Computed values

When Y2Ru4Ge2AsP [Amm2] is calculated with r2SCAN, the mean atomic volume is 17 Å³ per atom. When InGa3PAs3 [Pmm2] is calculated with r2SCAN, the mean atomic volume is 23 Å³ per atom. When AuCu5 [P-62m] is calculated with EAM (force field), the mean atomic volume is 13 Å³ per atom. Experiment gives Al (Fm-3m) a volume of 16.60 Å³/atom (diffraction). We ran MS1 on Al (aluminium) [Cmcm] and found that its mean atomic volume is 17 Å³ per atom. When Al3PSb2 [I-4m2] (under 1.5 GPa) is calculated with PBEsol, the mean atomic volume is 25 Å³ per atom. When ZrMoS3Te [P3m1] is calculated with LDA, the mean atomic volume is 20 Å³ per atom. When GeO [P213] is calculated with PET-OMat-S (machine-learned potential), the mean atomic volume is 15 Å³ per atom. When Hg3STe2 [C2] is calculated with HSE06, the mean atomic volume is 32 Å³ per atom.